Computed values

[HISS] Ti3Zn2Ga (P4/mmm, No. 123), (001) biaxial strain, ε = +1.5%: average volume per atom = 15.5 Å³/atom
[HSE06] PdP2O6 (Pmna, No. 53): average volume per atom = 14.2 Å³/atom [experimental value: volume = 13.41 Å³/atom (diffraction)]
[r2SCAN] scandium tantalate (C2/c, No. 15), (001) biaxial strain, ε = -1.2%: average volume per atom = 10.9 Å³/atom
[r2SCAN] La2Y2Pt2O (I4/mmm, No. 139): average volume per atom = 23.2 Å³/atom
[r2SCAN] BaLa2Se4 (Fd-3m, No. 227): average volume per atom = 37.9 Å³/atom
[HSE12s] In5AlN3P3 (P3m1): average volume per atom = 19.2 Å³/atom
[AM05] LiNa2CuO2 (I4/mmm, No. 139): average volume per atom = 14.2 Å³/atom
[BLYP] Al4N2PSb (Pm), +0.5% uniaxial strain along [001]: average volume per atom = 17.2 Å³/atom
[PET-OMAD-S (machine-learned potential)] GaAl2P2As (P3m1), -1% uniaxial strain along [11-20]: average volume per atom = 21.0 Å³/atom
[r2SCAN] CuBiS2 (I-42d): average volume per atom = 24.2 Å³/atom [experimental value: CuBiS2 (Pnma): volume = 21.85 Å³/atom (diffraction)]
[rMS-RPBEl] MgZnIn (F-43m): average volume per atom = 22.2 Å³/atom
[r2SCAN] Mg4TeSe3 (Pm-3m, No. 221): average volume per atom = 22.0 Å³/atom
[AM05] Cs2Sb2STe3 (P1, No. 1): average volume per atom = 45.6 Å³/atom
[r2SCAN] Ba2MgInZn2Ga4 (C222), -1% biaxial strain in the (001) plane: average volume per atom = 23.4 Å³/atom
[r²SCAN-L] BaCaS2 (R-3m, No. 166): average volume per atom = 27.4 Å³/atom
[r²SCAN+SOC] MoV2TaC4 (R3m, No. 160): average volume per atom = 9.9 Å³/atom
[PET-OMAD-S+D3(BJ) (machine-learned potential)] GeSiC2 (P-6m2, No. 187), ε_[1-100] = +1.5%, uniaxial: average volume per atom = 14.2 Å³/atom
[HSE06] SrZnInAl2 (Imm2, No. 44): average volume per atom = 22.8 Å³/atom
[MACE-MPA-0 (machine-learned potential)] W3V (Cmcm, No. 63): average volume per atom = 15.5 Å³/atom
[r²SCAN+SOC] In3AlPAs3 (Pmm2), at 2 GPa: average volume per atom = 25.5 Å³/atom
[LDA] GeAs2Te4 (R-3m, No. 166), (0001) biaxial strain, ε = +2.4%: average volume per atom = 27.2 Å³/atom
[r2SCAN] Pd5Ge (C2/m, No. 12): average volume per atom = 14.9 Å³/atom
[r2SCAN] Mg6ZrTe8 (Fm-3m, No. 225): average volume per atom = 27.9 Å³/atom
[PBEsol] Pb2SiO4 (I4/mmm): average volume per atom = 12.7 Å³/atom [experimental value: Pb2SiO4 (C2): volume = 16.01 Å³/atom (diffraction)]
[rMS-RPBEl] MgZnO2 (P4/nmm), -1.5% uniaxial strain along [100]: average volume per atom = 9.9 Å³/atom
[HSE06] GaAl3N4 (P3m1, No. 156): average volume per atom = 10.6 Å³/atom
[r2SCAN] Cs2KMoBrF5 (I4mm, No. 107), (001) biaxial strain, ε = -1.5%: average volume per atom = 23.4 Å³/atom
[HSE06] cesium hexafluorosilicate (Fm-3m, No. 225): average volume per atom = 20.2 Å³/atom [experimental value: volume = 19.52 Å³/atom (diffraction)]
[r2SCAN] WHfO4 (Imm2, No. 44): average volume per atom = 19.7 Å³/atom
[PBEsol] BiMoN3 (Pmc21, No. 26): average volume per atom = 13.9 Å³/atom
[HSE06+D3(BJ)] Nb3Te2 (I4/mmm, No. 139): average volume per atom = 20.4 Å³/atom
[SevenNet-0 (machine-learned potential)] AgInTeSe (I212121, No. 24): average volume per atom = 32.1 Å³/atom